With GGA-PBEsol, we obtain for monoclinic Cu₃Ni₂ (C2/m) (-2% strain applied along the [100] axis) (remark: doubtful: the average over energy may be far from the value at the Fermi level itself, and can even change the other way) a density of states within about 0.2 eV of the Fermi level of 0.806 states/eV per atom.
With SevenNet-0 (machine-learned potential), we obtain for orthorhombic InNbO₆Sn₂ (Amm2) (remark: without LO-TO splitting) a highest zone-center phonon of 713 cm⁻¹.
Calculations on tetragonal scandium sesquioxide (P4₂/mcm) with HSEsol yield a calculated band gap of 1.68 eV. Experimentally, Sc2O3 (bixbyite, Ia-3) has a band gap of 6.3 eV.
Calculations on SrFe2ZrO6 (P4/mmm) (at 12 GPa) with PW91+U yield a magnetic moment of 0.77 μB per atom.
Calculations on TiBiFe2O6 (R3) (+2.4% uniaxial strain along [1-100]) with GGA-PBEsol (remark: not the ground state) yield a magnetic moment of 0.90 μB per atom.
With PET-OMat-S (machine-learned potential), we obtain for orthorhombic AgAsClIn (I2₁2₁2₁) a formation energy of -0.35 eV per atom.
With GGA-PBE, we obtain for WC-type chromium monocarbide a lowest optical phonon at the zone centre (negative if imaginary) of 541.3 cm⁻¹.
With SevenNet-0 (machine-learned potential), we obtain for tetragonal NbO₆Sr₂Zr (P4/mmm) (remark: without LO-TO splitting) a highest zone-center phonon of 692 cm⁻¹.
Calculations on monoclinic ordered NbAs₀.₂₅P₀.₇₅ (C2) (+1.2% strain applied along the [010] axis) with GGA-PBE (remark: doubtful) yield a density of states within about 0.2 eV of the Fermi level of 0.139 states/eV per atom.
Calculations on Hf4ZrC5 (I4/mmm) with PET-OMat-S (machine-learned potential) yield a shear modulus (Hill average) of 165.3 GPa, a Young's modulus (Hill average) of 400.6 GPa, an elastic constant C11 of 447.0 GPa, an elastic constant C12 of 141.6 GPa, an elastic constant C13 of 106.0 GPa and an elastic constant C33 of 482.2 GPa.
Calculations on tetragonal ordered In₀.₄Ga₀.₆As (I4̄m2) (+2.25% strain applied along the [110] axis) with GGA-PBEsol yield a mean transverse strain of -0.719 %.
Calculations on Pd2Ir2GeSi3 (Pm) with GGA-PBE yield a volume of 15.3 Å³ per atom.
With GGA-PBE, we obtain for GaAlSb2 (R3m) (+0.5% biaxial strain in the (0001) plane) a lowest optical phonon at the zone centre (negative if imaginary) of 45.78 cm⁻¹.
Calculations on PtCuNi (F-43m) with PET-OMat-S (machine-learned potential) yield a lowest optical phonon at the zone centre (negative if imaginary) of 139.6 cm⁻¹.
Calculations on trigonal CGe₂Si₂Sn (P3m1) (at 4 GPa) with r²SCAN yield a calculated band gap of 0.00 eV.
Calculations on monoclinic Cu₅Ni (C2/m) (-2.25% biaxial strain in (001), no Poisson relaxation) with DFT-LDA yield a density of states within about 0.2 eV of the Fermi level of 0.385 states/eV per atom, an energy relative to the unstrained cell of 17.00 meV/atom and a mean in-plane stress, positive in tension of -11.88 GPa.
Calculations on tetragonal Ga₅In₅La₂Pt (I4̄m2) with WC (remark: doubtful: it includes the strain energy of another functional's geometry) yield a formation energy of -0.38 eV per atom.
Calculations on rhombohedral AlBiFe₂O₆ (R3) (+0.75% strain applied along the [0001] axis) with GGA-PBEsol yield a magnetic moment of 0.00 μB per atom.
Calculations on monoclinic ordered Sn₀.₇₅Si₀.₂₅O₂ (P2/m) (at 20 GPa) with rigid-ion Morse (force field) yield a volume of 10.2 Å³ per atom.
Calculations on trigonal ordered In₀.₅Ga₀.₅N (P3m1) with PBE0@PBE yield a calculated smallest direct gap of 1.963 eV. Measurements on In0.5Ga0.5N (alloy, wurtzite, P63mc) find a band gap of 1.75 eV (film, 295 K, optical absorption).
Calculations on AuInSSe (P3m1) with PBE+D3(BJ) yield a density of 6.741 g/cm³, a mean distance to the nearest neighbour of 2.508 Å, a lattice constant a of 4.197 Å and a mean distance from the In site to its first shell of neighbours of 2.465 Å.
With PET-OMat-S (machine-learned potential), we obtain for M-type yttrium orthotantalate a volume of 12.6 Å³ per atom. As measured, YTaO4 (P2/c) has a volume of 12.25 Å³/atom (diffraction).
Calculations on monoclinic ordered W₀.₇₅Mo₀.₂₅Si₂ (P2/m) with PET-OMAD-S (machine-learned potential) yield a formation energy of -0.48 eV per atom.
Calculations on trigonal ordered Si₀.₅Ge₀.₅ (P3m1) with PBE0 yield a calculated band gap of 1.52 eV. As measured, Si0.5Ge0.5 (alloy, amorphous) has an optical gap of 1.43 eV (film, hydrogenated a-Si,Ge:H, about 50 at.% Ge, magnetron sputtered, Tauc plot).
Calculations on orthorhombic CLi₂Sr₂Te (Pmn2₁) (+1.6% strain applied along the [100] axis) with GGA-PBEsol yield a volume of 21.8 Å³ per atom.
Calculations on orthorhombic ordered Ge₀.₅Si₀.₅ZrO₄ (Cmm2) with HSEsol yield a calculated band gap of 4.07 eV.
With r²SCAN, we obtain for orthorhombic nickel monosilicide (Pnma) (under biaxial strain of +1% in the (001) plane) a density of states within about 0.2 eV of the Fermi level of 0.260 states/eV per atom.
Calculations on tetragonal Al₄Ni₁₅Ti (P4/mmm) (under biaxial strain of +0.75% in the (110) plane) with EAM (force field) yield an energy relative to the unstrained cell of 0.876 meV/atom and a mean in-plane stress, positive in tension of 1.513 GPa.
Calculations on tetragonal ordered HgS₀.₅Te₀.₅ (P4̄m2) (under biaxial strain of +1% in the (001) plane) with r²SCAN yield a lattice constant a of 4.478 Å, a lattice constant c of 6.132 Å, a density of 7.575 g/cm³, a mean distance to the nearest neighbour of 2.669 Å, a shortest distance from S to its first shell of neighbours of 2.621 Å and a longest distance from S to its first shell of neighbours of 2.621 Å.
With DFT-LDA, we obtain for tetragonal O₂SnZn (P4mm) (remark: doubtful: it includes the strain energy of another functional's geometry) a formation energy of -1.39 eV per atom.
With r²SCAN, we obtain for orthorhombic HfO₈TaTi₂ (Pmmm) (under biaxial strain of -0.5% in the (001) plane) a longest distance from Ti to its first shell of neighbours of 2.037 Å and a strain normal to the (001) plane of 0.223 %.
With GGA-PBE, we obtain for a sheet of VSnS2Se2 (on the lattice of TaSnS2Se2) a density of states within about 0.2 eV of the Fermi level of 0.576 states/eV per atom, a spin polarisation near the Fermi level of 64.56 % and a largest spin moment on one atom of 0.874 μB.